Task: estimate the DFT (PBE) result for potassium strontium arsenide (K5Sr2As3) in Fmmm, no. 69.
Answer: lattice constant a 7.734 Å, lattice constant b 7.735 Å and lattice constant c 24.67 Å

Task: estimate the DFT (PBE) result for PdNiGe in P3m1.
Answer: lattice constant a 4.078 Å, lattice constant c 5.926 Å, density 9.251 g/cm³, mean distance to the nearest neighbour 2.433 Å and shortest distance between two atoms 2.321 Å
In experiments on PdNiGe (PbFCl type, P4/nmm), the density is 9.74 g/cm³ (X-ray density, X-ray diffraction).

Task: estimate the DFT (PBEsol) result for Sb_Bi in intermetallic Au2Bi in Fd-3m, no. 227 (substitution level 1/8).
Answer: lattice constant a 7.930 Å, mean distance from the doped site to its 16 nearest neighbours 3.314 Å and change in volume per atom -0.361 %

Task: estimate the DFT (PBEsol) result for Zn_Al in rhombohedral AlBiO3 (substitution level 1/8).
Answer: lattice constant a 5.402 Å, lattice constant c 13.31 Å, mean distance from the doped site to its 6 nearest neighbours 2.070 Å and change in volume per atom 1.953 %

Q: What does DFT (PBE) give for Zn_Pt in orthorhombic platinum monosilicide (substitution level 1/16)?
A: The lattice constant a is 5.651 Å, the lattice constant b is 3.635 Å, the lattice constant c is 5.999 Å, the mean distance from the doped site to its 10 nearest neighbours is 2.685 Å and the change in volume per atom is 0.143 %.

Task: estimate the PBE+D3(BJ) result for Al_Zr in ordered Hf0.5Zr0.5S2 in P-3m1, no. 164 (substitution level 1/4).
Answer: lattice constant a 3.597 Å, lattice constant c 11.34 Å, mean distance from the doped site to its 6 nearest neighbours 2.446 Å and change in volume per atom -2.363 %

Task: estimate the DFT (PBEsol) result for C_N (next to 3 V) in gallium vanadium nitride (Ga3V3N8) in P-6, no. 174 (substitution level 1/16).
Answer: lattice constant a 8.177 Å, lattice constant c 3.122 Å, mean distance from the doped site to its 3 nearest neighbours 1.905 Å and change in volume per atom 0.600 %

Task: estimate the DFT (PBEsol) result for intermetallic TiNiGa in P-62m, no. 189.
Answer: lattice constant a 6.705 Å, lattice constant c 3.105 Å, density 7.263 g/cm³, mean distance to the nearest neighbour 2.474 Å and shortest distance between two atoms 2.399 Å
Measurements on it find a = 6.798, c = 3.167 Å (diffraction).

Task: estimate the r²SCAN+D3(BJ) result for In substituting for Sn in BaSnF4 in P4/nmm (1 in 4).
Answer: lattice constant a 4.306 Å, lattice constant c 10.85 Å, mean distance from the doped site to its 5 nearest neighbours 2.185 Å and change in volume per atom -0.462 %

Q: What does DFT (LDA) give for Cl_Te (7-fold site) in lanthanum ruthenium palladium telluride (La7RuPdTe2) in Cm, no. 8 (16.7% Cl-doped)?
A: The lattice constant a is 18.75 Å, the lattice constant b is 3.981 Å, the lattice constant c is 9.747 Å, the mean distance from the doped site to its 7 nearest neighbours is 3.157 Å and the change in volume per atom is -1.458 %.

Q: What does DFT (PBE) give for Mo_Re in intermetallic ReRu3 in P63/mmc, no. 194 (substitution level 1/6)?
A: The lattice constant a is 5.477 Å, the lattice constant c is 4.329 Å, the mean distance from the doped site to its 12 nearest neighbours is 2.715 Å and the change in volume per atom is 0.246 %.

Q: What does DFT (r2SCAN) give for B_C in CGe2Si2Sn in P3m1, no. 156 (substitution level 1/4)?
A: The lattice constant a is 3.795 Å, the lattice constant c is 9.440 Å, the mean distance from the doped site to its nearest neighbour is 1.967 Å and the change in volume per atom is 0.827 %.

Task: estimate the DFT (PBEsol) result for a sheet of ScSbSTe2.
Answer: lattice constant a 4.003 Å, mean distance to the nearest neighbour 2.832 Å, height between the outermost atoms 6.686 Å and mean distance from S to its 6 nearest neighbours 2.838 Å

Q: What does DFT (r2SCAN) give for Se_N (next to 1 Al and 3 In) in ordered In0.5Al0.5N in R3m, no. 160 (substitution level 1/14)?
A: The lattice constant a is 3.349 Å, the lattice constant c is 16.87 Å, the mean distance from the doped site to its 4 nearest neighbours is 2.451 Å and the change in volume per atom is 5.695 %.

Q: What does DFT (PBEsol) give for thallium gallium ditelluride in I4/mcm, no. 140?
A: The lattice constant a is 8.331 Å, the lattice constant c is 6.756 Å, the density is 7.499 g/cm³, the mean distance to the nearest neighbour is 2.837 Å and the shortest distance between two atoms is 2.656 Å.
When it is measured, a = 8.429 Å.

Task: estimate the DFT (PBEsol) result for Ba2TiNbO6 in P4/mmm.
Answer: lattice constant a 5.695 Å, lattice constant c 4.041 Å, density 6.479 g/cm³, mean distance to the nearest neighbour 2.181 Å and mean distance from Ba to its 12 nearest neighbours 2.851 Å

Task: estimate the DFT (PBEsol) result for Sr substituting for Ba in BaHgPb in C2/m (25% Sr).
Answer: lattice constant a 11.97 Å, lattice constant b 5.197 Å, lattice constant c 8.346 Å, mean distance from the doped site to its 16 nearest neighbours 3.821 Å and change in volume per atom -1.650 %

Task: estimate the DFT (PBEsol) result for Al2CTe in R3m.
Answer: lattice constant a 3.625 Å, lattice constant c 20.01 Å, density 4.235 g/cm³, mean distance to the nearest neighbour 2.143 Å and shortest distance between two atoms 1.935 Å

Task: estimate the DFT (PBE) result for In2Si2O7 in C2/m.
Answer: lattice constant a 6.720 Å, lattice constant b 8.753 Å and lattice constant c 4.765 Å
Experimentally, it has a = 6.626, b = 8.604, c = 4.707 Å (single crystal, 300 K, single-crystal X-ray diffraction, on the paper's own axes).

Task: estimate the DFT (r2SCAN) result for ordered In0.4Ga0.6P0.2As0.8 in R3m, no. 160.
Answer: lattice constant a 4.103 Å, lattice constant c 50.37 Å, density 5.219 g/cm³, mean distance to the nearest neighbour 2.461 Å and shortest distance between two atoms 2.358 Å

Q: What does DFT (PBE) give for intermetallic TiCoNiAl in P4mm, no. 99?
A: The lattice constant a is 2.985 Å and the lattice constant c is 5.739 Å.

Task: estimate the DFT (PBEsol) result for indium gallium cadmium oxide (InGaCdO4) in R3m, no. 160.
Answer: lattice constant a 3.383 Å, lattice constant c 27.11 Å, density 6.692 g/cm³, mean distance to the nearest neighbour 2.040 Å and mean distance from Cd to its 4 nearest neighbours 2.160 Å

Task: estimate the DFT (PBEsol) result for a (010) surface slab of sodium hyperoxide (film thickness ~8 Å).
Answer: lattice constant a 2.906 Å, lattice constant b 4.579 Å, mean distance to the nearest neighbour 1.658 Å and height between the outermost atoms 6.577 Å

Q: What does DFT (PBE) give for MgCd5S3Te3 in Pm?
A: The lattice constant a is 7.631 Å, the lattice constant b is 4.422 Å, the lattice constant c is 10.77 Å and the β of the conventional cell is 90.75 °.